Computed values

orthorhombic Ca$_3$GaAs$_3$ in #62 by r²SCAN → volume per atom 24.5 Å³ per atom
rhombohedral Lu$_3$Pd$_4$ in #148 by r²SCAN → shear modulus G 29 GPa, modulus of elasticity in tension 79 GPa
orthorhombic Cu$_2$SiTeSe$_2$ in #44 by r²SCAN → net magnetic moment μ 0.00 μ_B/atom
GeSi2O6 in C2 by r²SCAN → E$_{form}$ -2.59 eV/atom
ScTi2N3 in Immm by r²SCAN → r2SCAN resistivity of a square wire of width 8 nm at room temperature, including any spin-orbit correction 25.2 micro-ohm cm, electron Drude lifetime τ$_D$ at room temperature from r2SCAN, with spin–orbit correction if any 7.0 fs, Ziman resistivity ρ$_e$-ph at T = 77 K (r²SCAN plus SOC correction, if any) 1.26 micro-ohm cm, ħω_p (r2SCAN, incl. any SOC correction) 6.08 eV, relative increase in electron-phonon resistivity with temperature at room temperature in r²SCAN (spin-orbit correction included, if any) 0.454 % per K, ρ$_{max}$/ρ$_{min}$ over directions (r2SCAN, SOC-corrected where applicable) 1.31
tetragonal BeZnGe$_2$As$_4$ in #82, (100) face by r²SCAN → surface energy γ 1.07 J/m2
hexagonal YAuS$_2$ in #194, (0001) face by r²SCAN → surface energy γ 0.53 J/m2
cubic GaP by at 0 K, r²SCAN → largest linear electro-optic coefficient at constant strain 1.61 pm/V, clamped (n³r/ε)_max with ε along the field 4.06 pm/V, max. n³r^S 46.2 pm/V
Y2CuGaGe2 in P-6m2 by r²SCAN → E$_{form}$ -0.72 eV/atom
rhombohedral ordered ZnSe$_{0.25}$S$_{0.75}$ in #160 by Boltzmann equation in r²SCAN+rVV10 → relative coherence contribution to the lattice thermal conductivity at room temperature (BTE, r2SCAN) 2.00 %, max-to-min anisotropy ratio of the phonon thermal conductivity at room temperature from r²SCAN BTE calculations 1.11, κ$_{lat}$ along the lowest-conductivity axis (T = 300 K, BTE, r²SCAN) 17.88 W m-1 K-1, mean phonon Γ/ω at room temperature (r2SCAN BTE) 1.50 %, Tr(κ$_L$)/3 at room temperature from DFT (r2SCAN) and the Boltzmann transport equation 19.14 W m-1 K-1
beta-Li3PO4 in Pmn21 by r²SCAN with the gap of HSE06, with independent particles → maximum refractive index over all polarization directions at a wavelength of 1550 nm 1.56
orthorhombic ZrGeTe$_3$ in #62 by HSE → calculated direct band gap 0.41 eV, calculated band-gap energy (incl. SOC) 0.26 eV
monoclinic Sc$_2$Hf$_3$Ge$_4$ in #14 by r²SCAN, from the optical spectrum → intraband plasma energy ħω_p 2.29 eV
rhombohedral InGeTe in #166 by HSE06 with spin-orbit coupling where it matters, at 300 K → electron density-of-states effective mass (HSE06) 0.06 m0
tetragonal Fe$_5$GaGe$_2$ in #139 by r²SCAN → mass per unit volume 7.98 g/cm3, decomposition energy (negative if stable) 104 meV per atom, E$_{coh}$ per atom 4.23 eV/atom, total density of states (TDOS) at E$_F$ 0.54 per eV per atom
tetragonal U$_2$N$_2$Te in #139 by r²SCAN → volume per atom 19.5 Å³ per atom [experiment: volume 19.80 Å³/atom (diffraction)]
orthorhombic Ag$_2$SnTe$_2$Se in #36, gap: G0W0, wavelength: 248, thickness: 500 by r²SCAN with independent particles and G0W0's gap, at long wavelengths → independent-particle refractive index in the long-wavelength limit 3.49, static birefringence Δn (IPA) 0.223
Ba3Zr2O7 in I4/mmm, temperature: 300 by HSE → lattice thermal conductivity (LTC) along the highest-LTC direction, HSE06-BTE, 300 K 3.53 W m-1 K-1, average isotopically pure lattice thermal conductivity at room temperature (BTE, HSE06) 2.98 W m-1 K-1, four-phonon scattering fraction for heat-carrying phonons at room temperature (BTE, HSE06) 21.4 %, phonon mean free path at 50% cumulative lattice thermal conductivity at room temperature (BTE, HSE06) 3.3 nm, κ$_{lat}$ (a axis, 300 K, HSE06 BTE) 3.53 W m-1 K-1, b-axis lattice thermal conductivity at room temperature (HSE06, phonon BTE) 3.53 W m-1 K-1
rhombohedral Nd$_2$CoS in #166 by r²SCAN (remark: 4f moments left out) → net magnetic moment μ 0.00 μ_B/atom
cubic Zr$_3$SnO$_8$ in #215, (100) face by r²SCAN → surface energy γ 1.56 J/m2
monoclinic Cu$_2$SiS$_3$, temperature: 300, mass of: S, mass: 127.6 by Boltzmann equation in r²SCAN, with S's mass set to 127.6 → share of κ$_{lat}$ due to interband phonon tunnelling at room temperature (r2SCAN, Boltzmann equation, mass substitution on one element) 3.44 %, four-phonon contribution to the total scattering rate of heat-carrying phonons at room temperature with one element's mass modified (BTE, r2SCAN) 10.9 %, phonon MFP at 50% κ$_L$ accumulation at room temperature from the r2SCAN BTE with the atomic mass of one element modified 118.3 nm, κ$_L$ along a at room temperature (BTE, r2SCAN, one element's mass modified) 4.63 W m-1 K-1, phonon thermal conductivity along the b axis at room temperature from r²SCAN Boltzmann transport calculations with the mass of one atomic species modified 4.08 W m-1 K-1, r²SCAN Boltzmann transport lattice thermal conductivity κ$_{lat}$ along c at room temperature with an artificial mass for one element 4.77 W m-1 K-1
monoclinic TlGdW$_2$O$_8$ in #15 by r²SCAN+U → shear modulus G 44 GPa, modulus of elasticity in tension 117 GPa
cubic ordered Cd$_{0.75}$Zn$_{0.25}$Se in #215 by r²SCAN → bulk modulus B$_0$ 55 GPa
monoclinic Sm$_2$Ho$_3$Si$_4$ in #14 by Meep, on r²SCAN → wire-grid extinction ratio (ER) at λ = 365 nm 25.8 dB, optical transmission through the wire-grid polarizer (WGP) at 365 nm 65 %